Calculated properties

cubic AlAs, biaxially strained by -2% in the (001) plane by GFN1-xTB (tight binding) (remark: without LO-TO splitting) -> highest phonon wavenumber at q = 0 (without LO–TO splitting) 351 cm⁻¹; vs measured: unstrained AlAs (zinc blende, F-43m): highest zone-centre phonon 363 cm⁻¹ (Raman)
ordered InP0.5As0.5 in P-4m2 by PET-OMAD-S (machine-learned potential) (remark: without LO-TO splitting) -> highest phonon wavenumber at q = 0 (without LO–TO splitting) 297 cm⁻¹
Al4SbP3 in P-43m, +2% uniaxial strain along [001] by MACE-MPA-0+D3(BJ) (machine-learned potential) (remark: without LO-TO splitting) -> highest phonon wavenumber at q = 0 (without LO–TO splitting) 398 cm⁻¹
Ga2S2Te in I41md, biaxially strained by +2.4% in the (001) plane by DFT (PBEsol) (remark: without LO-TO splitting) -> highest phonon wavenumber at q = 0 (without LO–TO splitting) 370 cm⁻¹
rhombohedral Sb in R-3m, +1.2% biaxial strain in the (0001) plane by PBE+D3 (remark: without LO-TO splitting) -> highest phonon wavenumber at q = 0 (without LO–TO splitting) 142 cm⁻¹; vs measured: Sb (R-3m): highest zone-centre phonon 150 cm⁻¹ (at room temperature, by Raman spectroscopy, on crystalline antimony of 99.999% purity)
ordered Hf0.25Ti0.75O2 in Cmmm, constrained to the GeTi3O8 lattice by DFT (PBEsol) (remark: without LO-TO splitting) -> highest phonon wavenumber at q = 0 (without LO–TO splitting) 881 cm⁻¹
ordered AlTe0.5Se0.25S0.25 in P3m1 by PBE+D3(BJ) (remark: without LO-TO splitting) -> highest phonon wavenumber at q = 0 (without LO–TO splitting) 456 cm⁻¹
ordered In0.5Ga0.5P0.5As0.5 in R3m, [0001] axis strained uniaxially by -0.75% by GFN1-xTB (tight binding) (remark: without LO-TO splitting) -> highest phonon wavenumber at q = 0 (without LO–TO splitting) 323 cm⁻¹
RuSi2 in Fm-3m by DFT (PBE) (remark: without LO-TO splitting) -> highest phonon wavenumber at q = 0 (without LO–TO splitting) 250 cm⁻¹
PtCuGa2 in P4/mmm by DFT (PBE) (remark: without LO-TO splitting) -> highest phonon wavenumber at q = 0 (without LO–TO splitting) 234 cm⁻¹
Fe3Pb in Fm-3m by PET-OMat-S (machine-learned potential) (remark: without LO-TO splitting) -> highest phonon wavenumber at q = 0 (without LO–TO splitting) 205 cm⁻¹
α-CsCl, biaxially strained by +0.75% in the (111) plane by DFT (PBE) (remark: without LO-TO splitting) -> highest phonon wavenumber at q = 0 (without LO–TO splitting) 79 cm⁻¹; vs measured: CsCl (Pm-3m): highest zone-centre phonon 101 cm⁻¹ (film, far-infrared transmission)
B20 CoSi, applied [001]–[110] shear of +3% by GFN1-xTB (tight binding) (remark: without LO-TO splitting) -> highest phonon wavenumber at q = 0 (without LO–TO splitting) 419 cm⁻¹; vs measured: unstrained CoSi (B20 cubic, P213): highest zone-centre phonon 423.4 cm⁻¹ (single crystal, 40 K, inelastic neutron scattering)
ZnO in F-43m, [111] axis strained uniaxially by -3% by Tersoff (force field) (remark: without LO-TO splitting) -> highest phonon wavenumber at q = 0 (without LO–TO splitting) 665 cm⁻¹; vs measured: ZnO (P63mc): highest zone-centre phonon 552 cm⁻¹ (the silent B1 mode, at 10 K, by inelastic neutron scattering, on a single crystal)
NiMn2Se4 in Fd-3m by SevenNet-l3i5 (machine-learned potential) (remark: without LO-TO splitting) -> highest phonon wavenumber at q = 0 (without LO–TO splitting) 344 cm⁻¹
MgCl2 in P42/mnm, biaxially strained by +2% in the (001) plane by DFT (PBE) (remark: without LO-TO splitting) -> highest phonon wavenumber at q = 0 (without LO–TO splitting) 317 cm⁻¹
HfZrN2 in P-6m2, +1.2% uniaxial strain along [0001] by DFT (PBE) (remark: without LO-TO splitting) -> highest phonon wavenumber at q = 0 (without LO–TO splitting) 610 cm⁻¹
antiperovskite Sc3InN, biaxially strained by -3% in the (001) plane by DFT (PBEsol) (remark: without LO-TO splitting) -> highest phonon wavenumber at q = 0 (without LO–TO splitting) 571 cm⁻¹
Pb2Rh2O5 in P4/mmm by MACE-MPA-0 (machine-learned potential) (remark: without LO-TO splitting) -> highest phonon wavenumber at q = 0 (without LO–TO splitting) 601 cm⁻¹
SnGeSSe in R3m by DFT-LDA (remark: without LO-TO splitting) -> highest phonon wavenumber at q = 0 (without LO–TO splitting) 213 cm⁻¹
ScNbO4 in Pmc21 by MACE-MPA-0 (machine-learned potential) (remark: without LO-TO splitting) -> highest phonon wavenumber at q = 0 (without LO–TO splitting) 706 cm⁻¹
Ta2ZnSi in Pmmm by PET-OMat-S (machine-learned potential) (remark: without LO-TO splitting) -> highest phonon wavenumber at q = 0 (without LO–TO splitting) 307 cm⁻¹
ZrBeSi in P63/mmc, biaxially strained by -2% in the (11-20) plane by PET-MAD-S 1.6 (machine-learned potential) (remark: without LO-TO splitting) -> highest phonon wavenumber at q = 0 (without LO–TO splitting) 724 cm⁻¹
Ga2AlAs2Sb in P3m1 by r2SCAN+rVV10 (remark: without LO-TO splitting) -> highest phonon wavenumber at q = 0 (without LO–TO splitting) 364 cm⁻¹
alpha-MoSi2 in I4/mmm by DFT (PBEsol) (remark: without LO-TO splitting) -> highest phonon wavenumber at q = 0 (without LO–TO splitting) 437 cm⁻¹; vs measured: highest zone-centre phonon 440 cm⁻¹ (Raman scattering)
NbP in I41md by DFT (PBE) (remark: without LO-TO splitting) -> highest phonon wavenumber at q = 0 (without LO–TO splitting) 381 cm⁻¹; vs measured: highest zone-centre phonon 389.2 cm⁻¹ (non-centrosymmetric body-centred tetragonal (NbAs type), single crystal, 300 K, polarized micro-Raman)
ordered In0.5Ga0.5Se, two-dimensional crystal by MACE-MPA-0 (machine-learned potential) (remark: without LO-TO splitting) -> highest phonon wavenumber at q = 0 (without LO–TO splitting) 249 cm⁻¹
K2S3 in Cmc21, biaxially strained by +3% in the (001) plane by r2SCAN+D3(BJ)-ATM (remark: without LO-TO splitting) -> highest phonon wavenumber at q = 0 (without LO–TO splitting) 460 cm⁻¹
ordered Ti0.5Zr0.5N in P4/mmm by DFT (r2SCAN) (remark: without LO-TO splitting) -> highest phonon wavenumber at q = 0 (without LO–TO splitting) 571 cm⁻¹
WGeSi in I4mm, at 3 GPa by DFT (PBEsol) (remark: without LO-TO splitting) -> highest phonon wavenumber at q = 0 (without LO–TO splitting) 376 cm⁻¹
rock-salt ScN in Fm-3m, +1% biaxial strain in the (111) plane by DFT (PBE) (remark: without LO-TO splitting) -> highest phonon wavenumber at q = 0 (without LO–TO splitting) 267 cm⁻¹; vs measured: ScN (Fm-3m): highest zone-centre phonon 340.7 cm⁻¹ (film, spectroscopic ellipsometry)
SnSi5 in P3m1 by PET-OMat-S (machine-learned potential) (remark: without LO-TO splitting) -> highest phonon wavenumber at q = 0 (without LO–TO splitting) 477 cm⁻¹